Computed values

* Sn₂Ge₂SeTe₃ (R3m, rhombohedral): PBEsol unit-cell parameter a 4.238 Å, c 42.46 Å
* Al7InB2N4As6 (Pm): HSE06 (remark: doubtful: it includes the strain energy of another functional's geometry) mixing energy relative to In₄BN₂As₃ and Al₄BN₂As₃ in the R3m structure 9.746 meV per atom
* AgPdCaSi₂, (100)-oriented film, t ≈ 10 Å, outermost Ag atoms replaced with Au: HSE06 vacuum work function 4.22 eV
* MgInBi (Pnma), neutral Bi-on-In antisite, 24-atom cell: r²SCAN N(E) within ~0.4 eV of EF 0.302 states/eV per atom
* Sn₂Pb₂S₃Te (P1̄, triclinic): HSE06 (remark: doubtful) effective mass of electrons 0.12 mₑ
* Mg9La16Y2 (Cm), far pair: PET-MAD-S 1.6 (machine-learned potential) defect–defect interaction energy (negative if attractive) 0.001 eV
* LiBr (F4̄3m, cubic): GW (G0W0 from r2SCAN) calculated max. energy gap near EF 7.659 eV, calculated energy gap between occupied and unoccupied states 7.659 eV; vs lab value: LiBr (rock salt, Fm-3m): band gap = 7.6 eV (mostly low-temperature values)
* PtCs₂Cl₂Br₂ (Pmm2, orthorhombic): PBEsol bulk elastic modulus 10 GPa
* Al₂NiTi(001) slab (Cmcm, orthorhombic), 15.6 Å thick film: r2SCAN+rVV10 N(E) within ~0.2 eV of EF 0.657 states/eV per atom
* Co₄Ir₃(001) slab (P1̄, triclinic), 11.6 Å thick film: r²SCAN magnetic moment per atom 1.35 μB per atom
* AlCoIrHf (I4̄m2, tetragonal): AM05 N(E) within ~0.4 eV of EF 0.500 states/eV per atom, spin polarisation near the Fermi level 14.63 %, maximum site-projected spin moment 0.880 Bohr magnetons
* Nb₂TaO₆(101) slab (P4₂/mnm, tetragonal), 8.6 Å thick film: r²SCAN E_surf 1.65 J m-2
* Sn₄NiCo(112̄0) slab (R3̄m, rhombohedral), 6.5 Å thick film: PBEsol E_surf 0.95 J m-2
* LaSe₂ (C2/m, monoclinic), As on the Se site (4-fold site), 1 of 20 replaced: MS0 calculated energy gap between occupied and unoccupied states 0.330 eV
* AlAg₃Ni (Cm, monoclinic): PBEsol volume 15.2 Å^3/atom
* GaVO₃(010) slab (Cmcm, orthorhombic), 12.1 Å thick film: HSE06 (remark: not the ground state) average distance from each atom to its closest neighbor 1.867 Å, slab thickness d between the centres of the outermost atoms 10.29 Å, smallest interatomic separation 1.823 Å
* IrCo2 (C2/m), (100) surface, 8.9 Å film: LDA N(E) within ~0.2 eV of EF 1.378 states/eV per atom, spin polarisation near the Fermi level -19.56 %, maximum site-projected spin moment 1.864 Bohr magnetons
* AlPtW₃Nb₃ (R3, rhombohedral): PET-OMat-S (machine-learned potential) E_form -0.18 eV per atom
* LaSi₂TaO₈ (I4̄, tetragonal): r²SCAN unit-cell parameter a 4.794 Å, c 11.10 Å
* HfKS₂ (R3̄m, rhombohedral): PBEsol volume 21.2 Å^3/atom
* Zr₈C₃N₂(110) slab (C2/m, monoclinic), 5.6 Å thick film: LDA N(E) within ~0.2 eV of EF 1.095 states/eV per atom
* Ir₈BaP₄(110) slab (I4/m, tetragonal), 14.6 Å thick film: HSEsol N(E) within ~0.2 eV of EF 0.323 states/eV per atom
* Cu₄Sc₂Y₂O₄TeSe₃ (I4mm, tetragonal): r²SCAN mixing energy relative to YScCu₂O₂Se₂ and YScCu₂O₂Te₂ in the P4mm structure 0.090 meV per atom
* HgO (C2/c, monoclinic): HSE06+D3(BJ) calculated max. energy gap near EF 2.545 eV, calculated energy gap between occupied and unoccupied states 2.545 eV; vs lab value: HgO (Pnma): band gap = 1.9 eV (powder)
* Hf2InN (R3m): PBEsol (remark: without LO-TO splitting) highest phonon wavenumber at q = 0 (without LO–TO splitting) 534 1/cm
* Mg2ScCu (I4/mmm), (100) surface, 8.9 Å film: PBEsol N(E) within ~0.2 eV of EF 0.795 states/eV per atom
* Cu₂Zr₂GeSiP₂ (P4̄m2, tetragonal), neutral antisite Ge on the Si sublattice, 32-atom supercell, elemental reference states: PET-OMAD-S (machine-learned potential) defect formation energy 0.11 eV
* PbF3 (Fm-3m): GLLB-SC calculated bandgap 3.61 eV
* ZnTi₂N MAX phase, Au on the Ti site, Au doping level: 25%: r²SCAN N(E) within ~0.4 eV of EF 0.352 states/eV per atom
* NiCo₃Ti₄Si₄ (Pm, monoclinic): PBEsol N(E) within ~0.4 eV of EF 0.759 states/eV per atom, mixing energy relative to TiCoSi and TiNiSi in the Pnma structure 5.323 meV per atom
* Ga5P2As2Sb (C2), (100) surface, 13.4 Å film: TM E_vac − E_CBM 3.75 eV
* Sn₃Ga₂InAg₂ (C222, orthorhombic): PBEsol volume 21.5 Å^3/atom